DFT results

r²SCAN predicts that RbVF6 (R-3m) has a wavenumber of the lowest-lying optical phonon at the Brillouin zone centre (negative if imaginary) of -34.93 cm⁻¹.
LDA predicts that Lu3Zr (Pm-3m) has a wavenumber of the lowest-lying optical phonon at the Brillouin zone centre (negative if imaginary) of 94.91 cm⁻¹.
r²SCAN gives alpha-SnS (Pnma, no. 62) (+2% uniaxial strain along [001]) a wavenumber of the lowest-lying optical phonon at the Brillouin zone centre (negative if imaginary) of 38.49 cm⁻¹, a mean phonon thermal conductivity κph at a temperature of 300 K of 2.694 W/m-K and a κl,avg (300 K, no isotope scattering) of 2.773 W/m-K. As measured, unstrained SnS (Pnma) has a thermal conductivity of 2.42 W/(m K) (single crystal, 300 K, light flash and DSC).
PET-OMAD-S (machine-learned potential) gives trigonal KCu3Se2 (P-3m1, no. 164) a wavenumber of the lowest-lying optical phonon at the Brillouin zone centre (negative if imaginary) of 47.68 cm⁻¹.
HSE gives LiCuGa2Se2S2 (C2) (+1.2% biaxial strain in the (010) plane) a wavenumber of the lowest-lying optical phonon at the Brillouin zone centre (negative if imaginary) of 74.06 cm⁻¹.
PET-MAD-S 1.6 (machine-learned potential) gives orthorhombic ScZr4Cd (Cmmm, no. 65) (on the lattice of ScZr4In) a wavenumber of the lowest-lying optical phonon at the Brillouin zone centre (negative if imaginary) of 96.81 cm⁻¹.
r²SCAN gives Zn2P (Fm-3m) a wavenumber of the lowest-lying optical phonon at the Brillouin zone centre (negative if imaginary) of 113.2 cm⁻¹.
GGA-PBEsol predicts that rhombohedral BaRhInSn (R3m, no. 160) has a wavenumber of the lowest-lying optical phonon at the Brillouin zone centre (negative if imaginary) of 79.92 cm⁻¹, an ab-plane electron-phonon resistivity at 300 K of 37.80 μΩ·cm, a ρc (phonon-limited, 300 K) of 92.70 μΩ·cm, a λ of 0.644 and an average distance an electron travels between collisions at 300 K of 4.224 nm.
GGA-PBEsol gives orthorhombic ordered Cd0.125Zn0.875Se0.25Te0.75 (Pmm2, no. 25) (+1.6% biaxial strain in the (010) plane, other dimensions held) a wavenumber of the lowest-lying optical phonon at the Brillouin zone centre (negative if imaginary) of 32.90 cm⁻¹.
LDA predicts that 4H-Ge (-0.8% uniaxial strain along [11-20]) has a wavenumber of the lowest-lying optical phonon at the Brillouin zone centre (negative if imaginary) of 46.89 cm⁻¹.
HSE predicts that chalcopyrite CdGeP2 (-1.5% uniaxial strain along [001], other dimensions held) has a wavenumber of the lowest-lying optical phonon at the Brillouin zone centre (negative if imaginary) of 65.48 cm⁻¹.
HSE predicts that orthorhombic Sc2Ni2Ge (Immm, no. 71) (+1% biaxial strain in the (010) plane) has a wavenumber of the lowest-lying optical phonon at the Brillouin zone centre (negative if imaginary) of 120.0 cm⁻¹.
HISS gives cubic Hf3Sn (Pm-3m, no. 221) (on the lattice of Ti3Sn) a wavenumber of the lowest-lying optical phonon at the Brillouin zone centre (negative if imaginary) of 163.7 cm⁻¹.
r2SCAN+rVV10 predicts that monoclinic GeSeTe (C2/m, no. 12) has a wavenumber of the lowest-lying optical phonon at the Brillouin zone centre (negative if imaginary) of 51.47 cm⁻¹.
r2SCAN+D3(BJ)-ATM gives hexagonal BaHSBr (P6_3mc, no. 186) (on the lattice of BaHSI) a wavenumber of the lowest-lying optical phonon at the Brillouin zone centre (negative if imaginary) of 27.48 cm⁻¹, a mean electronic dielectric constant ε∞ of 2.865, an orientationally averaged refractive index in the long-wavelength limit of 1.693 and a birefringence (ne − no) of -0.088.
r²SCAN predicts that tetragonal SrNiSi (P4/nmm, no. 129) has a wavenumber of the lowest-lying optical phonon at the Brillouin zone centre (negative if imaginary) of 84.20 cm⁻¹.
MACE-MPA-0 (machine-learned potential) predicts that rhombohedral NiCoO2 (R-3m, no. 166) has a wavenumber of the lowest-lying optical phonon at the Brillouin zone centre (negative if imaginary) of 137.4 cm⁻¹.
GGA-PBEsol gives cubic NbIrSi (F-43m, no. 216) a wavenumber of the lowest-lying optical phonon at the Brillouin zone centre (negative if imaginary) of 236.4 cm⁻¹ and a birefringence (ne − no) of 0.000.
r²SCAN predicts that monoclinic YScSe2O6F2 (Pm, no. 6) has a wavenumber of the lowest-lying optical phonon at the Brillouin zone centre (negative if imaginary) of 54.72 cm⁻¹, a mean electronic dielectric constant ε∞ of 3.046 and an orientationally averaged refractive index in the long-wavelength limit of 1.745.
GGA-PBEsol predicts that K2RuO2Cl4 (I4/mmm) (remark: doubtful: two programs disagree under PBEsol) has a wavenumber of the lowest-lying optical phonon at the Brillouin zone centre (negative if imaginary) of -117.6 cm⁻¹.
SevenNet-0 (machine-learned potential) predicts that hexagonal SrPdO3 (P6_3mc, no. 186) has a wavenumber of the lowest-lying optical phonon at the Brillouin zone centre (negative if imaginary) of -131.5 cm⁻¹.
r²SCAN gives Co2SiGe2 (P-3m1) a wavenumber of the lowest-lying optical phonon at the Brillouin zone centre (negative if imaginary) of 147.1 cm⁻¹.
GGA-PBEsol gives orthorhombic Al3TaO7 (C222_1, no. 20) a wavenumber of the lowest-lying optical phonon at the Brillouin zone centre (negative if imaginary) of -265.5 cm⁻¹, a mean electronic dielectric constant ε∞ of 4.381 and an orientationally averaged refractive index in the long-wavelength limit of 2.093.
r²SCAN gives Cd2Br3Cl3 (C2) (at 1 GPa) a wavenumber of the lowest-lying optical phonon at the Brillouin zone centre (negative if imaginary) of 35.81 cm⁻¹, a mean electronic dielectric constant ε∞ of 3.635 and an orientationally averaged refractive index in the long-wavelength limit of 1.907.